{"formula": "Rb₂PtC₂", "sg": "No. 164", "experiment": "volume 26.08 Å³/atom (diffraction)", "xc": "AM05", "V/N [A^3/atom]": 26}
{"formula": "YGa₂", "sg": "No. 191", "case": "external pressure of 1 GPa", "xc": "r2SCAN meta-GGA", "average DOS within approximately ±0.2 eV of the Fermi level [states/eV per atom]": 0.353, "average electron speed at the Fermi level [10⁵ m/s]": 6.882, "Drude ħω_p (rms average over x, y and z) [eV]": 4.820, "intraband plasma frequency ωp (E ∥ ab) [eV]": 5.081, "ħω_p,c [eV]": 4.250, "product of resistivity and electron mean free path, averaged over directions [10⁻¹⁶ Ω m²]": 15.39}
{"formula": "wurtzite CdTe", "sg": "No. 186", "experiment": "CdTe (zinc blende, F-43m): Debye temperature 163 K (from elastic constants); CdTe (zincblende, F-43m): transverse speed of sound 1.7 km/s (300 K)", "xc": "DFT-LDA", "polycrystalline transverse sound velocity [km/s]": 1.579, "θD from the mean sound velocity [K]": 163.8}
{"formula": "NaSbSe₂", "sg": "No. 166", "experiment": "NaSbSe2 (Fm-3m): band gap 1.3 eV (298 K, approximate)", "xc": "HSE06 hybrid DFT", "calculated bandgap energy [eV]": 1.2}
{"formula": "C15 NaPt₂", "xc": "DFT (PBEsol)", "vL (polycrystal) [km/s]": 4.319, "polycrystalline transverse sound velocity [km/s]": 2.422, "θD from the mean sound velocity [K]": 309.6}
{"formula": "fluorite-type LuH₂", "sg": "No. 225", "xc": "PW91", "average DOS within approximately ±0.2 eV of the Fermi level [states/eV per atom]": 0.193, "average electron speed at the Fermi level [10⁵ m/s]": 7.165, "Drude ħω_p (rms average over x, y and z) [eV]": 5.123, "product of resistivity and electron mean free path, averaged over directions [10⁻¹⁶ Ω m²]": 13.74}
{"formula": "alpha-Tl", "experiment": "volume 28.57 Å³/atom (297 K, diffraction)", "xc": "DFT-LDA", "V/N [A^3/atom]": 27}
{"formula": "ZnCdO2", "sg": "P4/mmm", "xc": "DFT (PBEsol)", "remark": "doubtful", "average DOS within approximately ±0.4 eV of the Fermi level [states/eV per atom]": 0.042}
{"formula": "TaW₂", "sg": "No. 164", "xc": "DFT (PBEsol)", "theoretical density [g/cm³]": 18.74, "⟨dNN⟩ [Å]": 2.753, "cell parameter a [Å]": 4.506, "c-axis lattice parameter [Å]": 2.765, "mean Ta-site bond distance (CN = 8) [Å]": 2.766}
{"formula": "Sr₂PdO₃", "sg": "No. 71", "xc": "DFT (PBEsol)", "bulk modulus K [GPa]": 110}
{"formula": "RuWN", "sg": "No. 129", "xc": "PET-MAD-S 1.6 (machine-learned potential)", "formation energy per atom [eV/atom]": -0.1}
{"formula": "δ-Al₃Ni₂", "xc": "r2SCAN meta-GGA", "average DOS within approximately ±0.2 eV of the Fermi level [states/eV per atom]": 0.234}
{"formula": "antifluorite Rb₂S", "xc": "MS2", "average electron effective mass [m_e]": 0.37}
{"formula": "NbMo", "sg": "No. 221", "xc": "optB88-vdW", "calculated bandgap energy [eV]": 0.0}
{"formula": "Nb2HfC", "sg": "P63/mmc", "xc": "PET-MAD-S 1.6 (machine-learned potential)", "lowest Γ-point phonon frequency excluding acoustic modes (imaginary reported as negative) [1/cm]": 36.50}
{"formula": "IrO₂", "sg": "No. 136", "xc": "PET-OMAD-S (machine-learned potential)", "elastic tensor component C44 [GPa]": 113.7, "Poisson's ratio from the Hill-averaged bulk and shear moduli": 0.343}
{"formula": "wurtzite BeO", "xc": "r2SCAN meta-GGA", "average electron effective mass [m_e]": 0.58}
{"formula": "WMoGe2Si2", "sg": "P4/mmm", "xc": "r2SCAN meta-GGA", "V/N [A^3/atom]": 14}
{"formula": "Mg2PI", "sg": "R-3m", "xc": "HSE06@PBE", "calculated bandgap energy [eV]": 1.6}
{"formula": "AlCu", "sg": "R-3m", "experiment": "AlCu (C2/m): volume 14.03 Å³/atom (diffraction)", "xc": "DFT-LDA", "V/N [A^3/atom]": 13}
{"formula": "AuCu3-type YIn₃", "case": "-3% (001) biaxial strain", "experiment": "unstrained YIn3 (Pm-3m): volume 24.33 Å³/atom (diffraction)", "xc": "r2SCAN meta-GGA", "V/N [A^3/atom]": 24}
{"formula": "D019 ZrNi3", "sg": "P63/mmc", "experiment": "volume 13.27 Å³/atom (diffraction)", "xc": "DFT (PBEsol)", "V/N [A^3/atom]": 13}
{"formula": "rock-salt NaBr", "case": "external pressure of 6 GPa", "experiment": "NaBr (Fm-3m) at ambient pressure: bulk modulus 19.6 GPa (adiabatic)", "xc": "DFT (PBEsol)", "bulk modulus K [GPa]": 48}
{"formula": "ordered Al₀.₅Ga₀.₅F₃", "sg": "No. 148", "xc": "DFT (PBEsol)", "orientationally averaged refractive index in the long-wavelength limit": 1.465, "signed birefringence (nε − nω)": 0.005}